Simulation summary

Task: estimate the r2SCAN result for the (0 0 1) surface plane of CeHf3O8 (space group P1).
Answer: surface energy γ 1.4 J m⁻²

Task: estimate the r2SCAN result for Zr24N31 (space group Pm).
Answer: incompressibility 204 GPa

Q: What does rev-vdW-DF2 give for ordered Hf0.5Ti0.5NI (space group P2/c)?
A: The formation energy is -1.4 eV per atom.

Task: estimate the r2SCAN result for PtRhO2 (space group P63/mmc).
Answer: net spin moment 0.0 Bohr magnetons per atom

Q: What does r2SCAN+rVV10 give for Pt2SnO6 (space group P-31m)?
A: The formation energy is -1.0 eV per atom.

Q: What does r2SCAN give for the (1 0 2) surface plane of Ag15CuCd8Ge8Se32 (space group P-4)?
A: The surface energy γ is 0.4 J m⁻².

Task: estimate the r2SCAN+rVV10 result for Mg2SnSe4 (space group Cmmm).
Answer: net spin moment 0.0 Bohr magnetons per atom

Q: What does HSE06 give for LiAgAlBS4 (space group I-4)?
A: The calculated band gap is 3.7 eV.

Q: What does r2SCAN+U give for Ge2VO6 (space group Cmmm)?
A: The calculated minimum vertical gap between the valence and conduction bands is 1.55 eV and the calculated E_gap with SO coupling is 1.55 eV.

Q: What does r2SCAN+rVV10 give for Cs3Mo5RuSb3Se3 (space group Amm2)?
A: The shear modulus is 17 GPa and the Young's modulus is 43 GPa.

Q: What does an estimate of Ce³⁺'s light (PBEsol ΔSCF and a learned potential's force constants) give for Gd6Al9SiO23N (space group C2) (site: Gd1)?
A: The estimated Stokes shift of the Ce³⁺ emission is 0.28 eV and the estimated FWHM of each of the two Ce³⁺ emission bands at room temperature is 229 meV.

Task: estimate the r2SCAN+rVV10 result for Rb2Na3InO4 (space group Pnnm).
Answer: crystallographic density Dx 4.05 g/cm³, energy relative to competing phases -24 meV/atom and energy of cohesion 3.48 eV per atom